Simulation summary

We ran PET-OMat-S+D3(BJ) (machine-learned potential) on S3SeW2 (space group #8) (2 GPa) and found that its cell volume per atom is 18 Å³/atom. We ran GGA-PBE on AsBa8PSb2 (space group #38) and found that its average DOS within approximately ±0.4 eV of the Fermi level is 0.606 states/eV per atom. In the lab, unstrained Nb3Sn (phase not stated) shows a band gap of 0 eV (a metal, no gap). When niobium stannide (space group #221) (-1% (111) biaxial strain) is calculated with PW91, the theoretical VBM–CBM gap is 0.0 eV. Measurements on unstrained Ta2O5 (Amm2) find a band gap of 4.0 eV (powder, diffuse reflectance). We ran GGA-PBE on tantalum(V) oxide (space group #55) (biaxially strained by +2.4% in the (010) plane, cell otherwise fixed) and found that its theoretical lowest direct band-gap energy E_dir is 2.956 eV. When HfNbO8VZr (space group #82) is calculated with GGA-PBEsol, the cell volume per atom is 11 Å³/atom. We ran PET-MAD-S 1.6 (machine-learned potential) on MoZrTi2Si4 (space group Pmmm) and found that its lowest q = 0 optical phonon frequency ν_opt (minus sign if imaginary) is -144.3 cm^-1. Experiment gives unstrained SrRuO3 (perovskite, Pnma) an ordered moment of 1.4 μB (for Ru, neutron diffraction). We ran GGA-PBE on monostrontium ruthenate (space group #140) (+2% [110] uniaxial strain) and found that its average DOS within approximately ±0.2 eV of the Fermi level is 0.466 states/eV per atom, its spin polarisation of the electronic states near the Fermi level is -34.02 %, its largest local magnetic moment (spin contribution) is 1.299 μ_B, its ΔE vs. the undeformed cell is 3.312 meV atom⁻¹ and its σ_uniaxial (tensile > 0) is 4.297 GPa. We ran GGA-PBEsol on the hafnium tungsten titanium oxide HfWTi2O8 (space group #44) (-2.4% [010] uniaxial strain) (remark: doubtful: the average over energy may be far from the value at the Fermi level itself, and can even change the other way) and found that its average DOS within approximately ±0.4 eV of the Fermi level is 0.468 states/eV per atom and its spin polarisation of the electronic states near the Fermi level is 32.75 %.